First-principles data

K2CuAuI4 [Fmm2], compare: mixture by RPBE -> volume in RPBE 61.07 Å³ per atom, formation energy in RPBE -0.830 eV per atom
1T-Nb2CS2 by r2SCAN -> energy of formation -1.0 eV/atom
YRh2Ge2 [I4/mmm] by PBEsol -> phonon-limited resistivity at 300 K along the best direction 16.23 μΩ cm, ratio of the highest to the lowest resistivity by direction 2.42, resistivity at 300 K of a square wire 8 nm wide 25.9 μΩ cm
SrUO4 [Cmmm], temperature: 300 by Boltzmann equation in PET-OMat, on a structure that the potential relaxed and DFT didn't -> mean lattice thermal conductivity at 300 K by the Boltzmann equation in a learned potential 8.47 W/(m K), lattice thermal conductivity in its best direction at 300 K by the Boltzmann equation in a learned potential 14.31 W/(m K), lattice thermal conductivity in its worst direction at 300 K by the Boltzmann equation in a learned potential 4.33 W/(m K), ratio of the best direction's lattice thermal conductivity to the worst's at 300 K by the Boltzmann equation in a learned potential 3.30, mean lattice thermal conductivity with one isotope of each element at 300 K by the Boltzmann equation in a learned potential 8.48 W/(m K), mean width of the phonons, as a share of their frequency, at 300 K by the Boltzmann equation in a learned potential 2.5 %
NbSeBr [C2/m] by r2SCAN+D4 -> density-of-states mass of the electrons 3.15 mₑ, electrons' least distance to the next band, among the states near their edge 0.40 eV, electron mass in the lightest direction 0.52 mₑ, electron mass in the heaviest direction 13.42 mₑ, electrons' distance to the next band at their edge 0.67 eV, density-of-states mass of the holes 3.16 mₑ
layered perovskite Nd2Ti2O7 by r2SCAN -> volume 12 Å³/atom; vs measured: volume = 12.26 Å³/atom (293 K, diffraction)
AsBrCl4 [F-43m] by rev-vdW-DF2 (remark: the magnetic order is undecided) -> net moment 0.1 μB/atom
Tl2CdSe2 [I-42d] by r2SCAN+rVV10 -> static permittivity 32
NaInF4 [Cmc21] by PBE -> density 3.58 g/cm³, energy above competing phases 16 meV/atom, cohesive energy 3.92 eV/atom
Li2BC [P-6m2] by r2SCAN+rVV10 -> volume 10 Å³/atom
RbZr2(PO4)3 [R-3c] by r2SCAN -> volume 15 Å³/atom
MgMoO4 [P-43m] by r2SCAN -> net moment 0.0 μB/atom